According to PBE, cubic LiH in Fm-3m (under an applied pressure of 10 GPa) has an atomic volume of 6.7 Å³/atom. Experiment gives LiH (Fm-3m) at ambient pressure a volume of 8.45 Å³/atom (diffraction). According to PBEsol, hexagonal AuAl3 in P6_3/mmc has an atomic volume of 17.6 Å³/atom. At the PBE level, tetragonal MgCdTe2 in P-4m2 shows an atomic volume of 35.1 Å³/atom. At the r2SCAN level, CaPd2P2 in I4/mmm shows an atomic volume of 16.7 Å³/atom. According to PBEsol, tetragonal ZnF2 (under an applied pressure of 12 GPa) has an atomic volume of 10.6 Å³/atom. Experiment gives ZnF2 (P42/mnm) at ambient pressure a volume of 11.56 Å³/atom (293 K, diffraction). At the PBEsol level, hexagonal LiNbO2 in P6_3/mmc (-1.5% (0001) biaxial strain) shows an atomic volume of 9.2 Å³/atom. Experimentally, unstrained LiNbO2 (P63/mmc) has a volume of 9.66 Å³/atom (diffraction). According to CHGNet 0.3.0 (machine-learned potential), InTe in Fm-3m (-3% biaxial strain in the (111) plane) has an atomic volume of 31.0 Å³/atom. Measurements on unstrained InTe (Fm-3m) find a volume of 29.22 Å³/atom (diffraction). According to AM05, delta′-NbN in P63/mmc has an atomic volume of 10.4 Å³/atom. In experiments on NbN (P63/mmc), the volume is 10.55 Å³/atom (diffraction). According to PBE, tetragonal NbP in I4_1md has an atomic volume of 16.1 Å³/atom. According to PET-OMAD-S (machine-learned potential), tetragonal In2PN in P-4m2 has an atomic volume of 20.0 Å³/atom. At the PBE level, hexagonal MoWN2 in P-6m2 shows an atomic volume of 10.3 Å³/atom. According to PBE+D3(BJ), cubic Na3Sb in Fm-3m has an atomic volume of 25.2 Å³/atom. In the lab, Na3Sb (P63/mmc) shows a volume of 29.48 Å³/atom (diffraction). According to r2SCAN, tetragonal LaPt2B2C in I4/mmm has an atomic volume of 13.5 Å³/atom. At the SevenNet-l3i5 (machine-learned potential) level, delafossite CuAlO2 in R-3m shows an atomic volume of 10.2 Å³/atom. Experiment gives it a volume of 10.04 Å³/atom (diffraction). At the SCAN level, zinc-blende InAs (under an applied pressure of 4.5 GPa) shows an atomic volume of 26.4 Å³/atom. In the lab, InAs (F-43m) at ambient pressure shows a volume of 27.79 Å³/atom (diffraction). According to r2SCAN, Hf in Im-3m has an atomic volume of 22.2 Å³/atom. Experiment gives Hf (P63/mmc) a volume of 22.35 Å³/atom (diffraction). According to PBEsol, B2 RhAl ([111] axis strained uniaxially by -1.5%) has an atomic volume of 13.0 Å³/atom. According to PBE, zinc-blende ZnS in F-43m (at 2.5 GPa) has an atomic volume of 19.5 Å³/atom. When ZnS (F-43m) at ambient pressure is measured, the volume is 19.09 Å³/atom (diffraction). According to SCAN, trigonal GaAlP2 in P3m1 has an atomic volume of 20.5 Å³/atom. At the PBEsol level, B1 NbC shows an atomic volume of 11.0 Å³/atom. When NbC (Fm-3m) is measured, the volume is 11.16 Å³/atom (diffraction). According to PW91, δ-TiN (under an applied pressure of 3 GPa) has an atomic volume of 9.5 Å³/atom. In the lab, TiN (Fm-3m) at ambient pressure shows a volume of 9.51 Å³/atom (diffraction). According to PBEsol, trigonal B2AlP2As in P3m1 has an atomic volume of 14.5 Å³/atom. At the WC level, fcc Ca in Fm-3m shows an atomic volume of 39.6 Å³/atom. In experiments on Ca (Fm-3m), the volume is 43.34 Å³/atom (diffraction). According to r2SCAN, cubic LaH3 in Fm-3m has an atomic volume of 10.8 Å³/atom.